MoZnSb (I4mm) was studied in TM, where its volume equals 16.7 Å³ per atom.
Within DFT-HSE06, Ni₂Co₃Pd (P6̄m2) ((112̄0) in-plane biaxial strain of -0.5%) (remark: doubtful: the cell isn't fully relaxed) is found to have a volume of 12.5 Å³ per atom.
Within DFT-PBEsol, CuInSTe (I2₁2₁2₁) is found to have a volume of 24.9 Å³ per atom.
MgIn₃ (Fmmm) was studied in DFT-r2SCAN, where its volume equals 24.3 Å³ per atom.
Within r2SCAN+rVV10, Na2LaScSeS3 (Pm) is found to have a volume of 23.2 Å³ per atom.
Within DFT-r2SCAN, In₆SbAs₅ (Cm) is found to have a volume of 30.0 Å³ per atom.
Within DFT-HSE06, SnSiO₄ (P6₃) is found to have a volume of 19.5 Å³ per atom.
Within DFT-r2SCAN, Rb₃K₃Hg₃Te₂Se (Imm2) is found to have a volume of 36.3 Å³ per atom.
Co₃NiSi₄ (R3) was studied in PET-OMat-S (machine-learned potential), where its volume equals 11.0 Å³ per atom.
Within DFT-r2SCAN, Nb2C (P-3m1) (+0.8% biaxial strain in the (10-10) plane) is found to have a volume of 14.3 Å³ per atom.
Within SevenNet-0 (machine-learned potential), ZnTe (R3m) is found to have a volume of 29.6 Å³ per atom. Measurements on ZnTe (F-43m) find a volume of 28.22 Å³/atom (diffraction).
MgAuPdZn (F4̄3m) was studied in DFT-r2SCAN, where its volume equals 15.5 Å³ per atom.